DFT results

| Formula | Space group | System | Theory | Remark | Volume [Å³ per atom] | experimental value |
|---|---|---|---|---|---|---|
| Ir5Sn7 | I4mm | - | MACE-MPA-0 (machine-learned potential) | - | 20.3 | - |
| La3Ir8Ag | R3m | -0.75% biaxial strain in the (0001) plane | DFT (PBEsol) | - | 18.1 | - |
| SnGe2Si3N8 | C2 | - | DFT (PBE) | - | 11.3 | - |
| orthorhombic perovskite potassium metaniobate | - | - | PET-OMat-S (machine-learned potential) | - | 13.7 | volume = 12.94 Å³/atom (diffraction) |
| Th3Al2 | P4/mbm | biaxially strained by +1.5% in the (001) plane | PET-MAD-S 1.6 (machine-learned potential) | - | 27.6 | - |
| BaZrO2 | R3m | -1% uniaxial strain along [0001] | rev-vdW-DF2 | - | 20.6 | - |
| rock-salt CaO | Fm-3m | at 6 GPa | PBE+D3 | doubtful | 13.2 | CaO (Fm-3m) at ambient pressure: volume = 13.97 Å³/atom (293 K, diffraction) |
| ordered AlAs0.75Sb0.25 | R3m | pressurized to 4 GPa | DFT (PBE) | - | 23.7 | - |
| TiNbRu2 | P4/mmm | biaxially strained by +1% in the (001) plane | DFT (PBE) | - | 15.5 | - |
| NiCu | Fdd2 | - | RPBE | - | 11.8 | - |
| Zr6C5N | C2/m | - | PET-OMat-S (machine-learned potential) | - | 12.9 | - |
| Mn2Al3Si2 | Pnma | - | DFT (PBE) | - | 13.5 | - |